DFT results

formula  space group  system  measured  theory  remark  ionization energy [eV]
beta-GaS  P63/mmc  sheet, 2 layers  GaS (P63/mmc): ionisation energy 6.5 eV  PBE+D3(BJ)  -  5.95
orthorhombic SrBiO2I  Cmcm  (100) surface, 8.8 Å film  -  HSEsol  -  6.29
B3 ZnO  -  (110) surface, 9.7 Å film  ZnO (P63mc): ionisation energy 7.82 eV (photoemission threshold)  PBEsol  -  6.03
orthorhombic Al2SeS  Pmn21  (100) surface, 5.6 Å film  -  LDA  -  5.19
InTe  R3m  sheet, 2 layers  -  PBE+D3(BJ)  -  4.99
tetragonal In5As3Sb2  I-4m2  (100) surface, 8.9 Å film  -  r2SCAN  -  4.83
NbMoReS6  -  neutral missing S atom (VS) (next to 2 Nb and 1 Re) in a sheet, 27-atom cell  -  r2SCAN  doubtful  5.78
tetragonal AlTaO4  I41md  (110) surface, 9.2 Å film  -  PBE  -  7.94
monoclinic InGaAl2Sb4  Cm  (010) surface, 11.0 Å film  -  PBEsol  -  4.71
SnS2  I-42d  (110) surface, 6.1 Å film  SnS2 (P-3m1): ionisation energy 6.44 eV (single crystal, 300 K, slight surface contamination, possible band bending, XPS)  PBE  -  6.47
tetragonal SnSi2  I41/amd  (101) surface, 12.0 Å film, hydrogen-capped  -  AM05  -  4.19
TlBiSeTe  R3m  (11-20) surface, 4.4 Å film  -  HSE06@PBE  -  5.10
3R-InSe  -  sheet, 3 layers  -  HSE06  -  5.86
monoclinic NaBiCl4  C2/m  sheet, 2 layers  -  LDA  -  7.72
orthorhombic InGa2PAs2  Imm2  (100) surface, 4.1 Å film  -  r2SCAN  -  5.53
orthorhombic CaTiO3  Pnma  (100) surface, 8.2 Å film  -  PBEsol  -  6.30
Ag4BrClI2  I4mm  sheet, 2 layers  -  rVV10  doubtful  6.39
monoclinic TiS3  P21/m  sheet, 1 layer  -  rev-vdW-DF2  -  5.61
monoclinic BiSbSe2Te  C2/m  sheet, 2 layers  -  HSEsol  -  5.66
monoclinic InGaSSe  Cm  sheet, 2 layers  -  PBE+D3(BJ)  doubtful  5.65
rhombohedral GeS  R3m  sheet, 3 layers  GeS (orthorhombic layered, Pnma): ionisation energy 5.74 eV (XPS)  rev-vdW-DF2  doubtful  6.40
orthorhombic GeSe  -  sheet, 1 layer  GeSe (orthorhombic (GeS-type, Pnma)): ionisation energy 5.47 eV (photoemission)  LDA  -  4.76
Bi4Sb2S9  -  sheet  -  HSE06@PBE  -  6.25
NiAs-type MgTe  P63/mmc  (10-10) surface, 11.0 Å film  -  AM05  -  5.58